First-principles data

When monoclinic NbPt<sub>2</sub>Se<sub>3</sub>Te<sub>3</sub> (Cm) is calculated with vdW-DF2, the density of states within about 0.4 eV of the Fermi energy is 0.551 states/eV per atom.
When Zn substituting for Cu (site 2 of 2) in CuBiO2 (P-1) (1 in 6) is calculated with r2SCAN, the theoretical largest E<sub>g</sub> near the Fermi energy is 1.045 eV and the theoretical occupied-unoccupied gap is 0.000 eV.
We ran LDA on a neutral Al antisite on the Mo site in hexagonal Mo<sub>2</sub>AlN (P6<sub>3</sub>/mmc) (calculated in a cell of 32 atoms) and found that its density of states within about 0.4 eV of the Fermi energy is 0.619 states/eV per atom.
We ran r2SCAN on a (11-20) slab of rhombohedral Ti<sub>3</sub>AgTe<sub>6</sub> (R-3) (13.1 Å slab) and found that its density of states within about 0.2 eV of the Fermi energy is 0.480 states/eV per atom.
We ran LDA on Cd at the Tl position in rhombohedral TlSnBr<sub>3</sub> (R3c) (1/6 substitution) and found that its theoretical largest E<sub>g</sub> near the Fermi energy is 1.248 eV and its theoretical occupied-unoccupied gap is 0.000 eV.
We ran HSE06 on chalcopyrite copper aluminum disulfide (I-42d) and found that its theoretical largest E<sub>g</sub> near the Fermi energy is 3.189 eV and its theoretical occupied-unoccupied gap is 3.189 eV. In experiments on it, the band gap is 3.5 eV (chalcopyrite, direct).
We ran PBEsol on Cu at the Fe position in rhombohedral triiron tetraselenide (R-3) (1/12 substitution) and found that its unit-cell edge length a is 9.049 Å, its c is 10.21 Å, its average of the 9 shortest interatomic distances from the doping site is 2.560 Å and its volume change per atom is 1.100 %.
When a free-standing 2D crystal of trigonal PtSSe (P-3m1) (2-layer) is calculated with r2SCAN+D3(BJ), the cleavage energy is 0.48 J m⁻².
We ran r2SCAN on a slab cut parallel to the (101) plane of PdAuAl<sub>4</sub> (slab thickness ca. 14 Å, Miller indices {111} in the underlying cubic lattice, Ga substitution at the outermost Al positions) and found that its work function is 4.52 eV.
We ran r2SCAN+D3(BJ) on cubic CaMgAl<sub>4</sub> (F-43m) and found that its density of states within about 0.4 eV of the Fermi energy is 0.485 states/eV per atom.
When a neutral Ni antisite on the S site (4-fold site) in cubic Ni<sub>4</sub>AuS<sub>8</sub> (F-43m) (26 atoms per supercell, pure elements as reference) is calculated with HSE06 (remark: doubtful: it includes the strain energy of another functional's geometry), the energy of formation is 1.21 eV.
We ran vdW-DF-cx on a (001) slab of K2NiF4-type distrontium ruthenate (19.0 Å slab) (remark: doubtful: it includes the strain energy of another functional's geometry) and found that its surface energy γ is 0.93 J m⁻².
When monoclinic BaSF (C2/m) is calculated with HSE12s, the theoretical band gap E<sub>g</sub> is 3.69 eV. In the lab, it shows a band gap of 2.7 eV (optical reflectance).
When rhombohedral Nb<sub>2</sub>CSe<sub>2</sub> (R-3m) is calculated with LDA (remark: doubtful: it includes the strain energy of another functional's geometry), the formation energy from the elements is -0.85 eV/atom.
We ran PBEsol on a neutral Si monovacancy in monoclinic Sc<sub>4</sub>SiTe<sub>3</sub> (P2/c) (calculated in a cell of 32 atoms) and found that its density of states within about 0.4 eV of the Fermi energy is 0.566 states/eV per atom.
We ran vdW-DF-C09 on trigonal ordered Hf<sub>0.75</sub>Zr<sub>0.25</sub>Re<sub>2</sub> (P3m1) and found that its density of states within about 0.4 eV of the Fermi energy is 0.885 states/eV per atom.